* tetragonal Cs4RbCuO2Te [P4/mmm, #123]: SevenNet-0 (machine-learned potential) minimum optical phonon frequency ω_min at the Γ point (imaginary modes negative) 29.84 cm⁻¹
* tetragonal Mg3Cd3S4Se2 [P4mm, #99]: GW (G₀W₀@HSE06) computed lowest direct band-gap energy E_dir 2.545 eV
* rhombohedral Nb2V3Al [R-3m, #166], under biaxial strain of +1.2% in the (11-20) plane: PET-OMAD-S (machine-learned potential) minimum optical phonon frequency ω_min at the Γ point (imaginary modes negative) 124.3 cm⁻¹
* trigonal VTa3Nb2C3 [P3m1, #156]: MS2 (remark: doubtful: it includes the strain energy of another functional's geometry) formation energy -0.53 eV per atom
* Al4PAs3 [R3m]: r2SCAN minimum optical phonon frequency ω_min at the Γ point (imaginary modes negative) 64.80 cm⁻¹, direction-averaged lattice contribution to the thermal conductivity at room temperature 59.82 W/mK, κ_lat ⊥ c at room temperature 67.18 W/mK, mean phonon thermal conductivity κph at room temperature, excluding phonon-isotope scattering 59.82 W/mK
* trigonal trisilver phosphate [P-3m1, #164]: rVV10 average volume per atom 14.3 Å³/atom; vs measured: Ag3PO4 (P-43n): volume = 13.68 Å³/atom (diffraction)
* PdPtSn4 [P4/mmm]: r2SCAN formation energy -0.39 eV per atom
* cristobalite-type boron arsenate [I-4, #82], under biaxial strain of +1.2% in the (110) plane: LDA strain-induced change in total energy 1.198 meV/atom, mean biaxial stress (tension positive) 1.486 GPa
* CsAg2TlCl4 [P2/m]: PBEsol minimum optical phonon frequency ω_min at the Γ point (imaginary modes negative) 18.44 cm⁻¹, mean electronic dielectric constant ε∞ 4.467, static refractive index n(0) averaged over directions 2.114
* hexagonal TiBiS2 [P-6m2, #187]: LDA DOS near EF (about ±0.2 eV) 0.690 states/eV per atom, avg. Fermi velocity vF 4.353 10⁵ m/s, maximum spin magnetic moment on a single atom 0.000 Bohr magnetons
* tetragonal Ti3Zn2Ga [P4/mmm, #123]: r2SCAN a 2.814 Å, lattice parameter c 11.56 Å, theoretical density 6.242 g/cm3, average nearest-neighbor distance 2.766 Å
* PtAgC4N4 [Cmcm], on the lattice of NiAgC4N4: r2SCAN+D3(BJ) average nearest-neighbor distance 1.312 Å, ⟨d⟩ from the Pt site to its 4 NNs 1.930 Å
* CaIn2S3O [Cm]: PBEsol theoretical density 4.348 g/cm3, average nearest-neighbor distance 2.379 Å, a 13.03 Å, lattice constant b 3.757 Å, lattice parameter c 6.188 Å, β (conventional cell) 105.6 degrees
* monoclinic Lu2C3N6 [C2/m, #12]: PET-MAD-S 1.6 (machine-learned potential) average volume per atom 12.1 Å³/atom; vs measured: Lu2C3N6 (R32): volume = 15.16 Å³/atom (293 K, diffraction)
* SrO2 [C2/c], -2.25% biaxial strain in the (001) plane: PBEsol (remark: without LO-TO splitting) ω_max(Γ) 908 cm⁻¹; vs measured: unstrained SrO2 (I4/mmm): highest zone-centre phonon = 865 cm⁻¹ (powder, Raman)
* tetragonal MoPtZn [P4mm, #99]: HISS+SOC computed band gap 0.00 eV
* rhombohedral Pb5Sn3Se8 [R-3m, #166]: EV93 computed band gap 0.23 eV
* tetragonal TaSb2N3 [P4/mmm, #123]: MACE-MPA-0 (machine-learned potential) (remark: without LO-TO splitting) ω_max(Γ) 411 cm⁻¹
* orthorhombic TaV2Si6 [C222, #21]: PBEsol bulk elastic modulus 189 GPa
* orthorhombic Hf4ON [Cmmm, #65], using the Hf4CN cell parameters: PBEsol DOS near EF (about ±0.2 eV) 0.401 states/eV per atom, Drude plasma energy ħω_p averaged over directions 3.680 eV, directionally averaged resistivity–mean free path product 17.28 10⁻¹⁶ Ω m²
* tetragonal PdNiSi [P4/nmm, #129]: BEEF-vdW DOS near EF (about ±0.2 eV) 0.148 states/eV per atom
* HgZnSe2 [P-4m2], at 6 GPa: PBEsol average volume per atom 23.4 Å³/atom
* tetragonal CdFe2SiP [I4mm, #107]: PBEsol (remark: doubtful: the average over energy may be far from the value at the Fermi level itself, and can even change the other way) DOS near EF (about ±0.2 eV) 0.791 states/eV per atom
* tetragonal LaAgSi [I4_1md, #109]: PBEsol average volume per atom 23.0 Å³/atom